Simulation summary

formula, symmetry, case, functional, remark, highest-frequency Γ mode without LO–TO splitting [cm-1], lab value
InGa5B2N8, R3m, -, DFT (r2SCAN), without LO-TO splitting, 1181, -
Hg4SSeTe2, "I-42m, #121", -, DFT (r2SCAN), without LO-TO splitting, 228, -
CdSe4Zn3, "P-4m2, #115", "(110) in-plane biaxial strain of +1.5%, no out-of-plane cell relaxation", Stillinger-Weber (force field), without LO-TO splitting, 320, -
NaAlTe2, I-42d, -, PET-MAD-S 1.6 (machine-learned potential), without LO-TO splitting, 330, -
AsNb2P, "Pmc2_1, #26", -, PET-OMAD-S (machine-learned potential), without LO-TO splitting, 356, -
langasite-type Ca3Ga3O14Si2Ta, -, -, DFT (r2SCAN), without LO-TO splitting, 998, -
CMgSc2Sn, "P4/mmm, #123", -, BEEF-vdW, without LO-TO splitting, 577, -
AgGaMgTe3, "Cm, #8", -, DFT-PBEsol, without LO-TO splitting, 259, -
K2Li2HfTe4, C222, -, DFT (r2SCAN), without LO-TO splitting, 370, -
CrRh, "P4/mmm, #123", -, MACE-MPA-0 (machine-learned potential), without LO-TO splitting, 185, -
Sr2CoAuC, P4/mmm, -, hybrid DFT (HSE06), without LO-TO splitting, 646, -
hcp Al, "P6_3/mmc, #194", -, DFT (r2SCAN), without LO-TO splitting, 338, -
BaNi2Si, "Pmmn, #59", -, DFT (r2SCAN), without LO-TO splitting, 386, -
Ir3Si, "I4/mcm, #140", -, PET-OMAD-S (machine-learned potential), without LO-TO splitting, 419, -
PtTe, "R-3m, #166", "biaxial ε_∥ = +1.6%, (0001) plane", rVV10, without LO-TO splitting, 157, "PtTe (R-3m): highest zone-centre phonon = 185.1 cm⁻¹ (film, Raman)"
hexagonal B2V, -, uniaxial strain ∥ [0001]: -1.5%, N12, without LO-TO splitting, 910, -